Simulation summary

CdI2-type HfSe₂ was studied in PBE+D3(BJ), where its volume per atom equals 24.2 Å^3/atom.
Fe₂Pt₃Ni₃ (#12) was studied in MACE-MPA-0 (machine-learned potential), where its volume per atom equals 13.3 Å^3/atom.
orthorhombic SrSnO3 (Pnma) (-1% uniaxial strain along [010]) was studied in rigid-ion Morse (force field), where its volume per atom equals 13.3 Å^3/atom. Experimentally, unstrained SrSnO3 (Pnma) has a volume of 13.13 Å³/atom (diffraction).
Within GGA-PBEsol, TaW₄N₅ (#187) is found to have a volume per atom of 10.2 Å^3/atom.
Within PBE+U, Sr₄V₂AgO₉ (#42) is found to have a volume per atom of 14.1 Å^3/atom.
Within GGA-PBE, Ti₃VSi₄ (#6) (P = 5 GPa) is found to have a volume per atom of 14.1 Å^3/atom.
Within SevenNet-l3i5 (machine-learned potential), In₂NAs (#115) is found to have a volume per atom of 21.5 Å^3/atom.
GeZrO₄ (#65) (uniaxial [010] strain of +1%) was studied in rigid-ion Morse (force field), where its volume per atom equals 11.1 Å^3/atom. Measurements on unstrained GeZrO4 (I41/a) find a volume of 10.41 Å³/atom (diffraction).
CuPt-ordered Ga₀.₅Al₀.₅As (#160) was studied in GFN1-xTB (tight binding), where its volume per atom equals 22.8 Å^3/atom.
hexagonal WC was studied in PBE+SOC, where its volume per atom equals 10.5 Å^3/atom. In the lab, it shows a volume of 10.38 Å³/atom (300 K, diffraction).
Within GGA-PBE, GeSiO4 (Cmmm) is found to have a volume per atom of 8.9 Å^3/atom.
AgP₂SbSe₆ (#5) was studied in PBE+D3(BJ), where its volume per atom equals 25.0 Å^3/atom.
Within DFT-LDA, Na₂HgO₂ (#139) (ε_biax = +1.6% in the (001) plane) is found to have a volume per atom of 14.5 Å^3/atom. Experiment gives unstrained Na2HgO2 (I4/mmm) a volume of 15.58 Å³/atom (diffraction).
Within GFN1-xTB (tight binding), B₄N₃P (#25) is found to have a volume per atom of 10.1 Å^3/atom.
Within PET-OMAD-S (machine-learned potential), SiC (#186) (ε_biax = +1.6% in the (0001) plane) is found to have a volume per atom of 10.6 Å^3/atom. Experiment gives unstrained SiC (24-layer polytype, R3m) a volume of 10.37 Å³/atom (diffraction).
La₃YO₆ (#8) was studied in r²SCAN+rVV10, where its volume per atom equals 15.5 Å^3/atom.
Within GGA-PBEsol, Ge₂Si (#164) is found to have a volume per atom of 21.9 Å^3/atom.
Within EAM (force field), Fe₂Co₃PtNi₆ (#6) (ε_biax = -2% in the (010) plane) is found to have a volume per atom of 11.0 Å^3/atom.
W2MoReS8 (Cm) (+2% biaxial strain in the (100) plane) was studied in PBE+D3(BJ), where its volume per atom equals 17.8 Å^3/atom.
TiGe₃O₈ (#12) (ε_biax = -1% in the (010) plane) was studied in r²SCAN, where its volume per atom equals 9.5 Å^3/atom.
ReRu₉ (#187) (ε_biax = +0.5% in the (0001) plane) was studied in DFT-LDA, where its volume per atom equals 13.2 Å^3/atom.
ZnSnO2 (P4mm) was studied in DFT-LDA, where its volume per atom equals 16.1 Å^3/atom.
Within rev-vdW-DF2, LaCuAl₃ (#107) is found to have a volume per atom of 19.6 Å^3/atom.
infinite-layer CaCoO₂ (#123) (uniaxial [100] strain of +1.6%) was studied in rigid-ion Morse (force field), where its volume per atom equals 12.3 Å^3/atom.
ordered Mg₀.₅Cd₀.₅S (#166) (ε_biax = +1.5% in the (0001) plane) was studied in GGA-PBE, where its volume per atom equals 19.7 Å^3/atom.
Within PET-MAD-S 1.6 (machine-learned potential), Ag₅NiSn₂ (#25) (P = 9 GPa) is found to have a volume per atom of 16.4 Å^3/atom.
Within PET-MAD-S 1.6 (machine-learned potential), TiSi2O6 (C222) is found to have a volume per atom of 15.6 Å^3/atom.
Within RPBE, YScAl2O6 (I-42m) is found to have a volume per atom of 10.2 Å^3/atom.
ordered Sn₀.₃₇₅Si₀.₁₂₅Ge₀.₅ (#215) was studied in DFT-LDA, where its volume per atom equals 26.3 Å^3/atom.
ordered AuGa₁.₅Al₀.₅P₃ (#8) was studied in PET-OMat-S (machine-learned potential), where its volume per atom equals 20.9 Å^3/atom.
Bi2AsS3 (P-3m1) (at 1 GPa) was studied in PET-MAD-S 1.6 (machine-learned potential), where its volume per atom equals 22.6 Å^3/atom.
Within DFT-LDA, ordered ZnSe₀.₅Te₀.₅ (#160) (ε_biax = +0.5% in the (0001) plane) is found to have a volume per atom of 25.1 Å^3/atom.